Calculated properties

DFT-r2SCAN gives Sc6InS4 (space group P21/m) a lattice constant a of 3.689 Å, a lattice constant b of 18.88 Å and a lattice constant c of 6.420 Å.
revTPSS gives BSe (space group Fmm2) a theoretical band gap of 2.04 eV.
SOGGA11 predicts that Pt substituting for Ni in Ni3Si (space group P63/mmc) (1 in 18) (remark: doubtful: it includes the strain energy of another functional's geometry) has a substitution energy of -0.34 eV.
DFT-r2SCAN gives a neutral Bi interstitial in YBiO2I2 (space group P4mm) (24-atom cell, from the pure elements) (remark: doubtful: it includes the strain energy of another functional's geometry) a formation energy of 5.00 eV.
DFT-HSE06 predicts that LuSi2TaO8 (space group I-4m2) has a theoretical widest gap near the Fermi level of 5.208 eV and a theoretical gap between filled and empty levels of 5.208 eV.
DFT-HSE06 predicts that the (0 0 1) surface of AgBS2 (space group C2/c) (4.6 Å thick film) has a theoretical smallest direct gap of 3.821 eV.
DFT-PBEsol gives a two-dimensional crystal of CdI2-type SiS2 (space group P-3m1) (thickness of 2 layers) a hole mass (harmonic mean over directions) of 0.327 m_e.
MACE-MPA-0 (machine-learned potential) gives a titanium-for-bismuth substitution (TiBi) in Bi4Ge3O12 (space group I-43d) (on 1 of 8 sublattice sites) a substitution energy of -3.28 eV.
DFT-r2SCAN gives the (11-20) surface of Zr3O (space group P6322) (5.6 Å film) a surface energy of 2.20 J/m².
DFT-r2SCAN predicts that W substituting for V in Ti2V2GeSi (space group P4mm) (1 in 8) has a substitution energy of 0.57 eV.
DFT-PBEsol predicts that a neutral phosphorus-on-antimony antisite (PSb) in ordered InP0.75Sb0.25 (space group R3m) (32-atom simulation cell) has a theoretical gap between filled and empty levels of 0.000 eV.
DFT-PBEsol gives a (100)-oriented slab of MgScHf (thickness of about 8 Å, with substitution of the outermost Mg by Ag) a density of states within about 0.2 eV of the Fermi level of 1.396 states/eV per atom.
Experiment gives TiO2 (Pbcn) a band gap of 3.18 eV (powder, nanostructure, valence-loss EELS and UV-VIS diffuse reflectance). DFT-HSE06 gives an arsenic-for-oxygen substitution (AsO) in columbite TiO2 (on 1 of 32 sublattice sites) a theoretical widest gap near the Fermi level of 1.697 eV, a theoretical gap between filled and empty levels of 1.198 eV, a net spin moment of the cell of 1 μB and a largest spin moment on one atom of 0.560 μB.
AM05 gives MgLa2Ir3Ge4 (space group P-4m2) a density of states within about 0.4 eV of the Fermi level of 0.600 states/eV per atom.
DFT-r2SCAN predicts that a cadmium-for-copper substitution (CdCu) (site 1 of 2) in Cu3BiSe4 (space group Pmn21) (on 1 of 12 sublattice sites) has a substitution energy of -0.77 eV.
rev-vdW-DF2 predicts that a neutral tungsten monovacancy (VW) (site 2 of 2) in TaNbW2S8 (space group P3m1) (36-atom cell, chemical potentials of the pure elements) (remark: doubtful: it includes the strain energy of another functional's geometry) has a formation energy of 5.59 eV.